Calculated properties

Within vdW-DF-C09, LaYAl$_2$O$_6$ (R32, rhombohedral) is found to have an electron effective mass of 1.29 electron masses.

Within PBE, Sr2ZnWO6 (Fm-3m) (at 4 GPa) is found to have a lowest optical phonon at the zone centre (negative if imaginary) of -147.1 cm⁻¹.

kesterite Cu$_2$ZnSnSe$_4$ (I$\bar{4}$, tetragonal) was studied in MACE-MPA-0 (machine-learned potential), where its formation energy equals -0.4 eV per atom. In the lab, it shows a formation enthalpy of -0.50773 eV/atom (298 K, calorimetry from elements).

Within PET-MAD-S 1.6 (machine-learned potential), CdZn2O3 (Imm2) (+3% biaxial strain in the (001) plane) is found to have an energy relative to the unstrained cell of 4.059 meV/atom and a mean in-plane stress, positive in tension of 1.540 GPa.

Within PBEsol0, ScZnInO$_4$ (R3m, rhombohedral) (+1.5% biaxial strain in the (0001) plane) is found to have a calculated smallest direct gap of 3.977 eV.

Within PBEsol, LiZrPt$_2$ (Fm$\bar{3}$m, cubic) (at 4 GPa) is found to have a lowest optical phonon at the zone centre (negative if imaginary) of 101.3 cm⁻¹.

Within r2SCANh, Mg$_5$ZnS$_6$ (Cmmm, orthorhombic) is found to have a calculated smallest direct gap of 2.808 eV.

Within PET-OMAD-S (machine-learned potential), α-MoB2 (P6/mmm) (-1% biaxial strain in the (0001) plane) is found to have a volume of 9 Å³ per atom. Measurements on unstrained MoB2 (P6/mmm) find a volume of 8.27 Å³/atom (diffraction).